First-principles data

1. monoclinic Cu3AsS3Se (space group Cm), (010) in-plane biaxial strain of -2.25%: MACE-MPA-0 (machine-learned potential) mean atomic volume 19.0 Å³ per atom
2. hexagonal B2Cl3I3 (space group P-6), at a pressure of 0.5 GPa: rev-vdW-DF2 mean atomic volume 32.5 Å³ per atom
3. monoclinic AgNCO (space group P21/m), at a pressure of 1.5 GPa: r2SCAN+D3(BJ) mean atomic volume 13.4 Å³ per atom [measured: AgNCO (P21/m) at ambient pressure: volume = 14.89 Å³/atom (diffraction)]
4. tetragonal HfAu2 (space group I4/mmm), at a pressure of 9 GPa: r2SCAN meta-GGA mean atomic volume 17.4 Å³ per atom
5. Mg2CdZnO4 (space group P3m1), -1.2% biaxial strain in the (0001) plane: DFT (PBEsol) mean atomic volume 12.8 Å³ per atom
6. rhombohedral Hg7S3Te4 (space group R3m): r2SCAN meta-GGA mean atomic volume 31.4 Å³ per atom
7. CSe2 (space group P42/mnm), at 2 GPa, started as P41212: rVV10 mean atomic volume 25.4 Å³ per atom
8. orthorhombic HfRuSi (space group Pnma): BEEF-vdW mean atomic volume 15.9 Å³ per atom
9. tetragonal Cs2TaOBr5 (space group I4mm), at a pressure of 6 GPa: r2SCAN meta-GGA mean atomic volume 27.3 Å³ per atom
10. trigonal Zn3Se2Te (space group P31m): DFT (PBEsol) mean atomic volume 24.2 Å³ per atom
11. tetragonal BaLa2Nb2O9 (space group I4/mmm): r2SCAN meta-GGA mean atomic volume 14.2 Å³ per atom
12. Sc2CoRh3Sn2 (space group Fmmm), +1.5% uniaxial strain along [100]: r2SCAN meta-GGA mean atomic volume 16.2 Å³ per atom
13. orthorhombic Hf2Ir3Ni3 (space group Pmmm): MACE-MPA-0 (machine-learned potential) mean atomic volume 14.5 Å³ per atom
14. Ba4ZnO5 (space group I4): HSE06 hybrid DFT mean atomic volume 19.2 Å³ per atom
15. fcc Ar (space group Fm-3m): rVV10 mean atomic volume 33.7 Å³ per atom
16. monoclinic MgAl2Nb6C3 (space group Cc): r2SCAN+D3(BJ) mean atomic volume 14.7 Å³ per atom
17. Cu3AgTiTe4 (space group I222): PET-OMAD-S (machine-learned potential) mean atomic volume 24.2 Å³ per atom
18. cubic Ta15Ru (space group Pm-3m), at a pressure of 2.5 GPa: PET-OMAD-S (machine-learned potential) mean atomic volume 17.1 Å³ per atom
19. Ag5PO4F2 (space group Amm2), -3% uniaxial strain along [100]: DFT (PBEsol) mean atomic volume 13.5 Å³ per atom
20. CsCuCoS2 (space group I-4m2), +1.5% uniaxial strain along [001]: DFT (PBEsol) mean atomic volume 20.5 Å³ per atom
21. orthorhombic RbScGaF7 (space group Amm2): SevenNet-l3i5+D3(BJ) (machine-learned potential) mean atomic volume 13.8 Å³ per atom
22. monoclinic Mg4Te2I3Br (space group Cm): rVV10 mean atomic volume 30.8 Å³ per atom
23. hexagonal Pt2Al3 (space group P63/mmc), at a pressure of 6 GPa: DFT (PBEsol) mean atomic volume 16.3 Å³ per atom
24. trigonal Ge3Si2C (space group P3m1): SevenNet-0 (machine-learned potential) (remark: doubtful: it relaxed to a cell whose proportions differ from the given one's by over 8%) mean atomic volume 17.5 Å³ per atom